Simulation summary

WC gives LaCdPO (R3̄m) a computed minimum vertical band gap of 1.487 eV.

evGW@r2SCAN gives GeCl₂F₂ (Fdd2) a computed minimum vertical band gap of 9.857 eV.

HSE06+D3 gives gamma-gallium monoselenide (R3m) (+1.6% uniaxial strain along [1-100]) a computed minimum vertical band gap of 1.742 eV, a total energy per atom referenced to zero strain of 1.559 meV atom⁻¹ and a uniaxial stress (tension positive) of 1.453 GPa. Experiment gives unstrained GaSe (R3m) a band gap of 2.1 eV (Photoluminescence).

GW (G₀W₀@PBEsol) gives Ge₂SnSiO₈ (Pmmm) (+2% uniaxial strain along [001], other dimensions held) a computed minimum vertical band gap of 3.501 eV.